First-principles data

With hybrid DFT (HSE06), we obtain for trigonal Sr2TeF2 (P-3m1) a calculated electronic band gap of 2.60 eV. Calculations on tetragonal B5H9 (pentaboron nonahydride) (I4mm) with hybrid DFT (HSE06) yield a calculated electronic band gap of 6.91 eV. With hybrid DFT (HSE06), we obtain for orthorhombic zinc silicon nitride a calculated electronic band gap of 4.85 eV. With DFT (r2SCAN), we obtain for monoclinic Na3PdIn3O8 (C2/m) a calculated electronic band gap of 1.13 eV. Calculations on KLiF2 (P4/nmm) with hybrid DFT (HSE06) yield a calculated electronic band gap of 8.90 eV. With DFT (r2SCAN), we obtain for tetragonal Ag2ZnGeTe4 (I-4) a calculated electronic band gap of 0.39 eV. With GW (G0W0 from r2SCAN), we obtain for rhombohedral ZrNCl (zirconium chloronitride) (R-3m) (start: r²SCAN) a calculated electronic band gap of 3.06 eV. Experiment gives ZrNCl (R-3m) a band gap of 2.5 eV. With hybrid DFT (HSE06), we obtain for bromapatite (Ca5(PO4)3Br) a calculated electronic band gap of 6.25 eV. Calculations on orthorhombic HfZr2N4 (Cmcm) with hybrid DFT (HSE06) yield a calculated electronic band gap of 0.72 eV. With hybrid DFT (HSE06), we obtain for tetragonal RbCuTe (P4/nmm) a calculated electronic band gap of 1.55 eV. With r2SCAN+rVV10, we obtain for monoclinic CsLiSO3·2H2O (Cm) a calculated electronic band gap of 5.04 eV. With DD-r2SCANH with spin-orbit coupling, we obtain for tetragonal CdIn2GeN4 (I-42m) a calculated electronic band gap of 1.22 eV. With DD-r2SCANH, we obtain for ScAlO3 (Pm-3m) a calculated electronic band gap of 3.21 eV. Calculations on monoclinic SrMg2Ga2N4 (Cm) with hybrid DFT (HSE06) yield a calculated electronic band gap of 2.99 eV. Calculations on As2TeSe2 (P21/c) with hybrid DFT (HSE06) yield a calculated electronic band gap of 1.91 eV. Measurements on As2TeSe2 (amorphous) find an optical gap of 1.01 eV (optical absorption edge). With DFT (r2SCAN), we obtain for tetragonal Mn12Ge4N3 (P4/m) a calculated electronic band gap of 0.00 eV. With DD-r2SCANH with spin-orbit coupling, we obtain for Mg2CdO3 (P-3m1) a calculated electronic band gap of 4.96 eV. Calculations on palmierite-type tribasic barium phosphate with hybrid DFT (HSE06) yield a calculated electronic band gap of 7.07 eV. With hybrid DFT (HSE06), we obtain for monoclinic AgPS3 (C2/m) a calculated electronic band gap of 2.34 eV. With HSE06+D3, we obtain for ZnBe2Te3 (Cc) a calculated electronic band gap of 2.61 eV. With hybrid DFT (HSE06), we obtain for gamma-lithium iodate a calculated electronic band gap of 5.28 eV. In the lab, LiIO3 (P63) shows a band gap of 4.0 eV (room-temperature experimental gap). Calculations on ScGeTe4 (Cmc21) with r2SCAN0 yield a calculated electronic band gap of 0.00 eV. Calculations on tetragonal MgZnGe2As4 (I-4) with hybrid DFT (HSE06) yield a calculated electronic band gap of 1.13 eV. With hybrid DFT (HSE06), we obtain for orthorhombic Ca3SiBr2 (Immm) a calculated electronic band gap of 0.72 eV. Calculations on tetragonal LiSr2Nb3O10 (I-4m2) with GW (G0W0 from r2SCAN) yield a calculated electronic band gap of 3.40 eV. With DFT (r2SCAN), we obtain for Ca2Ta2O6F (Fd-3m) a calculated electronic band gap of 0.00 eV. Calculations on tetragonal K2AlH4F (P4/mmm) with hybrid DFT (HSE06) yield a calculated electronic band gap of 3.09 eV. With DFT (r2SCAN), we obtain for trigonal Mn5Al (P-3m1) a calculated electronic band gap of 0.00 eV. With hybrid DFT (HSE06), we obtain for hexagonal P (elemental phosphorus) (P63/mmc) a calculated electronic band gap of 2.13 eV. As measured, P (orthorhombic black phosphorus (A17), Cmce) has a band gap of 0.35 eV. Calculations on monoclinic Ag2CdSiTe3Se (Cm) with hybrid DFT (HSE06) yield a calculated electronic band gap of 1.14 eV. With DFT (r2SCAN), we obtain for orthorhombic SrPd4Si (Pnma) a calculated electronic band gap of 0.00 eV. With HSE06 with spin-orbit coupling, we obtain for triclinic Y4Zr3O12 (P-1) a calculated electronic band gap of 5.83 eV.